Computed values

Al3OsCo2 (P-3m1), (0001) face / r2SCAN / surface formation energy: 2.53 J/m²
Zn12CdMg11O24 (P-3m1) / r2SCAN+rVV10 / electron effective mass: 0.30 mₑ
Be3Ag2O4 (R-3m) / r2SCAN / calculated bandgap: 1.77 eV
Ba24Rh(BO3)8P7 (P-3m1) / r2SCAN / V/N: 22.3 Å3/atom
AgIn5Hf2B8O24 (P-1), (010) face / r2SCAN (remark: may be polar) / surface formation energy: 1.10 J/m²
BeZnSi2N4 (Pc) / r2SCAN+rVV10 / G: 151 GPa / tensile modulus: 369 GPa
Cs2C2O4 (Pbam) / r2SCAN / V/N: 18.7 Å3/atom; vs experiment: Cs2C2O4 (P21/c): volume = 19.46 Å³/atom (diffraction)
MnTiP (Pnma) / r2SCAN / formation energy: -1.06 eV atom⁻¹
AgAc2LiO4 (P2_1), (110) face / r2SCAN / surface formation energy: 0.77 J/m²
Al2Te2S (Imm2) / r2SCAN+rVV10 / formation energy: -0.73 eV atom⁻¹
RhHfTe (P4/nmm) / r2SCAN / V/N: 21.3 Å3/atom
Cr6Lu3LaO24 (P-1), interstitial Ag / r2SCAN / Eb of one added Ag atom: -0.54 eV / ΔV on adding one Ag atom: -41.5 Å3 / change in the cell's net magnetic moment due to a single silver interstitial: 1 μB
CrAgSe2 (R3m) / r2SCAN / V/N: 21.2 Å3/atom; vs experiment: volume = 20.74 Å³/atom (300 K, diffraction)
Sr4O3 (Pm-3m) / r2SCAN+rVV10 / ρ: 4.67 g cm⁻³ / energy above the convex hull of competing phases: 121 meV per atom / crystal binding energy relative to isolated atoms: 4.82 eV atom⁻¹ / density of states at the Fermi level: 0.12 per eV per atom
LiSn2O6H3 (Cm) / r2SCAN+rVV10 / V/N: 10.0 Å3/atom
VKO3 (P4mm) / r2SCAN+rVV10 / ρ: 3.56 g cm⁻³ / energy above the convex hull of competing phases: 67 meV per atom / crystal binding energy relative to isolated atoms: 5.38 eV atom⁻¹; vs experiment: VKO3 (orthorhombic, Pbcm): density = 2.9 g/cm³ (directly measured)
PN2H (P2_12_12_1), (100) face / G0W0 from r2SCAN, with the vacuum from r2SCAN / G0W0 ionization potential of the most stable surface: 6.28 eV / one-shot GW electron affinity at the most stable facet: -0.99 eV
MgBaTe2 (R-3m) / r2SCAN+rVV10 / formation energy: -1.48 eV atom⁻¹
ZrCuSiAs-type ZnLaAsO (P4/nmm), (103) face / r2SCAN+rVV10 (remark: may be polar) / surface formation energy: 1.06 J/m²
TaSi2AsP3 (Pnma), (100) surface / r2SCAN / surface formation energy: 0.04 J/m²
Hf3P2N2 (R-3m), (10-11) surface, slab: large / r2SCAN / r2SCAN-calculated adsorption energy E_ads for CO: -0.86 eV
MoTe2O7 (P-1), interstitial Co / r2SCAN+rVV10, against HSE06's band edges / min(ET − EV, EC − ET) for the deepest defect level: 1.88 eV / defect donor level below the conduction band edge: 0.65 eV / energy of the defect's acceptor level (E_VBM = 0): 3.37 eV
ordered ZrSe1.5S1.5 (P2_1/m) / HSE06 / calculated bandgap: 0.98 eV
B31 RhGe, (010) face / r2SCAN / vacuum work function: 4.61 eV
Ga3AuNi4 (Cmmm) / r2SCAN / V/N: 12.5 Å3/atom
AlLiO2 (I-42d) / PBE0 / calculated smallest direct gap: 7.90 eV / ρ: 2.72 g cm⁻³ / energy above the convex hull of competing phases: 25 meV per atom; vs experiment: AlLiO2 (phase not stated): density = 2.55 g/cm³
In2MgSiP4 (I-42m), (102) face, slab: large / the study of adsorption in HSE06+D4 (starting from r2SCAN+rVV10's structures) / energy of adsorption of hydrogen from D4-corrected HSE06: -0.07 eV
Mg2SiSe4 (I-4) / r2SCAN+rVV10 / G: 19 GPa / tensile modulus: 49 GPa
Sr2ScNbO6 (P21/c) / r2SCAN / ρ: 5.19 g cm⁻³ / energy above the convex hull of competing phases: -65 meV per atom / crystal binding energy relative to isolated atoms: 6.52 eV atom⁻¹
Na12V4O17 (P1) / HSE06 / calculated bandgap: 4.76 eV
Sc16GdBa14KO40 (Pm) / r2SCAN / V/N: 15.5 Å3/atom
V2PtO6 (C2/c) / r2SCAN+U / calculated bandgap: 1.50 eV